Computed values

- PbZnSSe (space group P6_3mc, hexagonal), 1 GPa: DFT (LDA) average volume per atom 23.4 Å³/atom
- Ba2MgCdPt4In2 (space group C222, orthorhombic): HISS+SOC average volume per atom 23.6 Å³/atom
- CaMo2O4 (space group I4_1/amd, tetragonal): DFT (PBEsol) average volume per atom 11.3 Å³/atom
- GeSi6C (space group P3m1): optB86b-vdW average volume per atom 18.1 Å³/atom
- TeO2 (space group C2, monoclinic): optPBE-vdW average volume per atom 16.1 Å³/atom; vs experiment: TeO2 (P41212): volume 14.66 Å³/atom (diffraction)
- Ba3SrAg4Se6 (space group Cm, monoclinic), biaxially strained by -1.5% in the (100) plane: DFT (r2SCAN) average volume per atom 27.5 Å³/atom
- TaHfWMo (space group F-43m, cubic): DFT (LDA) average volume per atom 16.5 Å³/atom
- BeZnTeSe (space group P1, triclinic): DFT (PBEsol) (remark: doubtful: it relaxed to a cell whose proportions differ from the given one's by over 8%) average volume per atom 22.2 Å³/atom